With PET-MAD-S 1.6 (machine-learned potential), we obtain for Fr4ZnAsP [R3m] a GH of 3.23 GPa, a Young's modulus E in the Hill approximation of 9.08 GPa, a maximum zone-centre vibrational frequency of the computational cell of 395.7 1/cm, a mixing enthalpy with respect to R3̄m Fr₄ZnP₂ and R3̄m Fr₄ZnAs₂ of 1.204 meV per atom, a ν (Hill average) of 0.406 and a longitudinal acoustic velocity (polycrystalline average) of 1.909 km/s.
Calculations on TaRu₅ [P4/mmm, No. 123] with HSEsol+SOC yield a computed band gap of 0.00 eV.
Calculations on γ-Mg₂GeO₄ with HLE16 yield a mean electronic dielectric constant ε∞ of 2.903, a mean long-wavelength refractive index of 1.704 and a birefringence Δn (ne − no) of 0.000. Measurements on it find a refractive index of 1.768 (spinel, at 589 nm).
With r2SCAN, we obtain for BeGeSb₂ [I4̄2d, No. 122] a ρ_calc of 5.318 g/cm3, an average nearest-neighbor distance of 2.499 Å, a lattice parameter a of 5.868 Å, a cell parameter along the c axis of 11.79 Å and an average Sb-site bond length (4 nearest neighbors) of 2.549 Å.
Calculations on Rb₅CuSb₂ [R3̄m, No. 166] with PET-OMat-S+D3(BJ) (machine-learned potential) yield an elastic stiffness c44 of 3.45 GPa and a ν (Hill average) of 0.308.
Calculations on HgInAlTe4 [I-4] with optB88-vdW yield an elastic stiffness c13 of 33.53 GPa, an elastic stiffness c33 of 50.09 GPa, an elastic stiffness c44 of 23.42 GPa, a ν (Hill average) of 0.316, a longitudinal acoustic velocity (polycrystalline average) of 3.174 km/s and a transverse wave speed cT in a polycrystalline solid of 1.646 km/s.
Calculations on TiZrNb2Si2 [I4mm] with MACE-MPA-0 (machine-learned potential) (remark: without LO-TO splitting) yield an ω_max(Γ) of 330 1/cm.
With rev-vdW-DF2, we obtain for In₂CuAg [Pm, No. 6] (remark: doubtful) a mean Fermi velocity ⟨vF⟩ of 10.12 10⁵ m/s.
With r2SCAN, we obtain for In₅NP₃As [Imm2, No. 44] a formation energy per atom of -0.23 eV per atom.
Calculations on KAuC₂ [P4₂/mmc, No. 131] with HSE06 (remark: without LO-TO splitting) yield an ω_max(Γ) of 2089 1/cm. When KAuC2 (P4/mmm) is measured, the highest zone-centre phonon is 1997 cm⁻¹ (powder, Raman).
With optB88-vdW, we obtain for HfRu₂In [P4/mmm, No. 123] a formation energy per atom of -0.42 eV per atom.
Calculations on Ag₃TaS₃Te [R3m, No. 160] with PET-MAD-S 1.6 (machine-learned potential) yield an incompressibility of 20 GPa.
With r2SCAN+D3(BJ), we obtain for LaH₂I [R3̄m, No. 166] a conduction-band effective mass of 1.92 mₑ.
Calculations on HfZn [P4/nmm] with SOGGA yield an electronic DOS in a window of about ±0.2 eV centered on the Fermi energy of 0.666 states/eV per atom and a mean Fermi velocity ⟨vF⟩ of 3.514 10⁵ m/s.
Calculations on Ba₃Bi₂ [P3̄m1, No. 164] with rev-vdW-DF2 yield a volume per atom of 48.1 Å^3/atom.
With r2SCAN, we obtain for ScInS2 [P63/mmc] a conduction-band effective mass of 0.41 mₑ.
With SevenNet-0 (machine-learned potential), we obtain for Hf₄ZnAlN₂ [P6̄m2, No. 187] a formation energy per atom of -1.07 eV per atom.
With revTPSS, we obtain for Ti₂GeO₆ [P3̄1m, No. 162] a volume per atom of 9.9 Å^3/atom.
With r2SCAN-L, we obtain for Ca2CdTeO6 [R3] (remark: doubtful) a harmonic average of the effective mass of holes over crystal directions of 2.829 mₑ.
With PBEsol, we obtain for Nb8Ir [I4/mmm] an elastic stiffness c33 of 300.0 GPa, an elastic stiffness c44 of 52.97 GPa, a ν (Hill average) of 0.357, a longitudinal acoustic velocity (polycrystalline average) of 5.372 km/s, a transverse wave speed cT in a polycrystalline solid of 2.534 km/s and a Debye temperature from elastic constants of 329.9 K.
Calculations on Zr₄TiNb₃Ge₄ [I4̄2m, No. 121] with PBEsol yield an electronic DOS in a window of about ±0.4 eV centered on the Fermi energy of 0.564 states/eV per atom.
Calculations on ZrSSe [P2₁/m, No. 11] with HSE06+D3 yield a computed band gap of 1.32 eV. Experimentally, ZrSSe (P-3m1) has a band gap of 1.46 eV (single crystal, n-type, approximate).
Calculations on FeCoPd₂P₂ [P4̄m2, No. 115] with r2SCAN yield a computed band gap of 0.00 eV.
With HSE03, we obtain for Ti₃ZnIn₂ [P4/mmm, No. 123] a computed band gap of 0.00 eV.